Simulation summary

1. NbSiC2 [P63mc]: SevenNet-l3i5 (machine-learned potential) elastic stiffness coefficient c44 33.46 GPa, νH 0.350, polycrystalline longitudinal sound velocity 7.295 km/s, transverse acoustic velocity vT in polycrystalline form 3.501 km/s, θD from elastic constants 506.1 K
2. BiRuSc2O6 [R3]: SevenNet-l3i5 (machine-learned potential) elastic stiffness coefficient c44 49.96 GPa
3. CsCl-type PdAl: DFT (LDA) elastic stiffness coefficient c44 92.62 GPa, νH 0.357, polycrystalline longitudinal sound velocity 5.696 km/s, transverse acoustic velocity vT in polycrystalline form 2.687 km/s, θD from elastic constants 375.4 K
4. rock-salt TiN [Fm-3m]: DFT-PBE elastic stiffness coefficient c44 163.2 GPa, νH 0.227, polycrystalline longitudinal sound velocity 9.905 km/s, transverse acoustic velocity vT in polycrystalline form 5.883 km/s, θD from elastic constants 913.4 K [experimental value: C44 163 GPa (cubic), Poisson's ratio 0.222 (ceramic, hot isostatically pressed at 180 MPa, about 99.3% dense, vibrating discs), longitudinal speed of sound 9.4 km/s (Brillouin scattering), transverse speed of sound 5.72 km/s (Brillouin scattering), Debye temperature 636 K (rock-salt (B1))]
5. alpha-trilithium nitride: PET-OMAD-S+D3(BJ) (machine-learned potential) elastic stiffness coefficient c44 19.47 GPa, νH 0.231, polycrystalline longitudinal sound velocity 8.909 km/s, transverse acoustic velocity vT in polycrystalline form 5.268 km/s, θD from elastic constants 800.9 K [experimental value: C44 17 GPa (acoustic slopes of measured phonon dispersion curves), Debye temperature 670 K (alpha, hexagonal, single crystal, calorimetric, heat-pulse relaxation calorimetry)]
6. LaBi₂Pb [#123]: PET-OMat-S (machine-learned potential) elastic stiffness coefficient c44 25.99 GPa, νH 0.350, polycrystalline longitudinal sound velocity 2.667 km/s, transverse acoustic velocity vT in polycrystalline form 1.281 km/s, θD from elastic constants 135.8 K
7. PbCaO₂ [#187]: MACE-MPA-0 (machine-learned potential) elastic stiffness coefficient c44 19.47 GPa
8. chromium metal (Cr) [#229]: DFT-PBEsol elastic stiffness coefficient c44 115.9 GPa [experimental value: C44 100 GPa (bcc)]